First-principles data

When ZrPdAuAl in Imm2, #44 is calculated with HSE03, the average volume per atom is 17.3 Å3/atom.

We ran DFT (LDA) on mercuric bromide (HgBr2) in P3m1, #156 and found that its average volume per atom is 27.9 Å3/atom. Measurements on HgBr2 (Cmc21) find a volume of 32.73 Å³/atom (diffraction).

When Ag2HgGeTe4 in I-42m, #121 is calculated with BEEF-vdW, the average volume per atom is 34.4 Å3/atom.

We ran PET-MAD-S 1.6+D3(BJ) (machine-learned potential) on In6N5P in P31m, #157 and found that its average volume per atom is 16.8 Å3/atom.